Computed values

Q: What does PBE give for orthorhombic TiSiO4 (Fmmm) (at 6 GPa) (remark: doubtful)?
A: The computed VBM–CBM gap is 3.59 eV.

Task: estimate the PBEsol result for rhombohedral PtNi3Ga4 (R3) (+0.5% biaxial strain in the (0001) plane).
Answer: computed VBM–CBM gap 0.00 eV

Q: What does r2SCAN+D4 give for trigonal In2Ga2SSe3 (P3m1) (+1% uniaxial strain along [1-100])?
A: The computed VBM–CBM gap is 0.88 eV.

Task: estimate the PBEsol result for TaNb2P3 (Cm) (-1.5% uniaxial strain along [010]).
Answer: computed VBM–CBM gap 0.00 eV

Task: estimate the SCAN result for trigonal CsBiMo2O8 (P-3m1) (on the lattice of CsInMo2O8).
Answer: computed VBM–CBM gap 3.59 eV

Task: estimate the GFN1-xTB (tight binding) result for ZrMoS4 (P-6m2) (+0.8% uniaxial strain along [0001]) (remark: doubtful: it relaxed to a cell whose proportions differ from the given one's by over 8%).
Answer: computed VBM–CBM gap 0.45 eV

Task: estimate the rev-vdW-DF2 result for BaSnZr2O6 (P4/mmm) (at 8 GPa).
Answer: computed VBM–CBM gap 3.21 eV

Q: What does LDA give for 2H-NbS2 (on the lattice of NbSe2)?
A: The computed VBM–CBM gap is 0.00 eV.
In experiments on unstrained NbS2 (P63/mmc), the band gap is 0 eV (a metal, no gap).

Task: estimate the PBE result for rhombohedral Sb (-2.4% biaxial strain in the (0001) plane).
Answer: computed VBM–CBM gap 0.00 eV
As measured, unstrained Sb (amorphous) has a band gap of 0.1 eV.

Q: What does r2SCAN give for trigonal In4ScAlN6 (P3m1)?
A: The computed VBM–CBM gap is 1.08 eV.

Q: What does optB88-vdW give for a freestanding sheet of PbSnO2 (+2% uniaxial strain in its plane, at right angles to a shortest lattice vector, other dimensions held)?
A: The computed VBM–CBM gap is 2.25 eV.

Q: What does revTPSS give for rhombohedral Li4Ag2ZnSn (R3m)?
A: The computed VBM–CBM gap is 0.00 eV.

Task: estimate the HSE06@PBE result for tetragonal HfGeSi4N8 (I-4) (+0.5% uniaxial strain along [001]).
Answer: computed VBM–CBM gap 3.90 eV

Q: What does PBE give for monoclinic Sn2Ge3S5 (C2/m)?
A: The computed VBM–CBM gap is 0.00 eV.

Q: What does HSEsol give for rhombohedral ScSbSe2Te (R3m) (+2.25% uniaxial strain along [1-100])?
A: The computed VBM–CBM gap is 0.69 eV.

Task: estimate the HSEsol result for rhombohedral Sc2InGaS6 (R3).
Answer: computed VBM–CBM gap 2.45 eV